When monoclinic Cs2TeBr3Cl3 in Cm is calculated with r2SCAN+rVV10, the volume is 33.4 Å³/atom.
We ran SCAN on tetragonal Li5PSe in P4/mmm and found that its volume is 15.1 Å³/atom.
We ran rev-vdW-DF2 on orthorhombic K4IBrCl2F4 in Amm2 (-3% equibiaxial strain in (001)) and found that its volume is 23.4 Å³/atom.
When beta-beryllium monoxide (uniaxial strain ε = +2% along [110]) is calculated with Tersoff (force field), the volume is 8.0 Å³/atom. Experiment gives unstrained BeO (P42/mnm) a volume of 6.97 Å³/atom (diffraction).
We ran HSE12s+SOC on tetragonal TaMoGa in I4mm and found that its volume is 16.1 Å³/atom.
We ran rVV10 on OsOI2 in Immm and found that its volume is 25.2 Å³/atom.
We ran PET-OMat-S+D3(BJ) (machine-learned potential) on rhombohedral Na3Ag3As2 in R-3m and found that its volume is 22.2 Å³/atom.
We ran MACE-MPA-0 (machine-learned potential) on tetragonal VW3 in P4/mmm and found that its volume is 15.5 Å³/atom.
We ran DFT (LDA) on hexagonal ordered Na0.5Li0.5O in P-6m2 and found that its volume is 10.4 Å³/atom.
We ran DFT (LDA) on trigonal Al3PAs2 in P3m1 (P = 1.5 GPa) and found that its volume is 21.2 Å³/atom.
When tetragonal Pt8B3C in P4/mmm is calculated with hybrid DFT (HSE06), the volume is 12.8 Å³/atom.
When 2H-YCuO2 in P63/mmc (-0.8% uniaxial strain along [0001]) is calculated with r2SCAN+D3(BJ)-ATM, the volume is 15.2 Å³/atom.
We ran DFT (r2SCAN) on rhombohedral Cd3Be2S4Te in R3m and found that its volume is 22.6 Å³/atom.
When hexagonal Nd2AuZnSi2 in P-6m2 is calculated with DFT (r2SCAN), the volume is 22.6 Å³/atom.
We ran vdW-DF2 on tetragonal RbCsMgBr4 in I4mm and found that its volume is 37.5 Å³/atom.
When tetragonal ordered Ge0.2Si0.8C in I-4 is calculated with DFT-PBEsol, the volume is 10.6 Å³/atom.
We ran DFT (r2SCAN) on Sr9PN5 in Cm and found that its volume is 23.3 Å³/atom.
When trigonal MoSSe in P3m1 is calculated with r2SCAN+D3(BJ), the volume is 19.1 Å³/atom.
When hexagonal Sc2GeTe in P6_3/mmc (uniaxial strain ε = +2.4% along [11-20]) is calculated with MACE-MPA-0 (machine-learned potential), the volume is 23.7 Å³/atom.
We ran r2SCAN+D3(BJ) on cubic BaIn2O4 in Fd-3m (P = 6 GPa) and found that its volume is 15.2 Å³/atom. Experimentally, BaIn2O4 (P21/c) at ambient pressure has a volume of 14.68 Å³/atom (diffraction).
We ran SevenNet-l3i5 (machine-learned potential) on tetragonal AgIn3As2Se2 in P-4m2 and found that its volume is 29.3 Å³/atom.
When rhombohedral CsAcTeSe in R3m (uniaxial strain ε = +1% along [11-20]) is calculated with DFT-PBEsol, the volume is 41.0 Å³/atom.
When tetragonal MgInZr8Au2 in I4/mmm is calculated with DFT (r2SCAN), the volume is 22.0 Å³/atom.
We ran LDA+SOC on Fr2KYBr6 in Fm-3m and found that its volume is 36.9 Å³/atom.